Calculated properties

Ba3Ag2P4 (space group C2/m)
functional: HSE06
mean atomic volume: 25.2 Å3/atom

Sr4Sn3O10 (space group I4/mmm), +0.8% biaxial strain in the (100) plane
functional: rigid-ion Morse (force field)
mean atomic volume: 14.3 Å3/atom

Ti2NiF9 (space group P-3m1)
functional: CHGNet 0.3.0 (machine-learned potential)
mean atomic volume: 15.1 Å3/atom

Co2Ag2Cu3 (space group R3m), at 6 GPa
functional: PBEsol
mean atomic volume: 12.3 Å3/atom

TaRh (space group P21/m)
functional: PBEsol
mean atomic volume: 15.5 Å3/atom

RuAg2O2F4 (space group C2/m)
functional: r2SCAN
mean atomic volume: 14.6 Å3/atom

Na2H11PO8 (space group Pmn2_1), +1.5% uniaxial strain along [100]
functional: rVV10
mean atomic volume: 9.6 Å3/atom
observed: unstrained Na2H11PO8 (Pmn21): volume 9.40 Å³/atom (diffraction)

low-temperature monoclinic BaBiO3 (space group P2_1/c), +3% biaxial strain in the (001) plane
functional: r2SCAN
mean atomic volume: 17.3 Å3/atom
observed: unstrained BaBiO3 (P21/c): volume 16.36 Å³/atom (diffraction)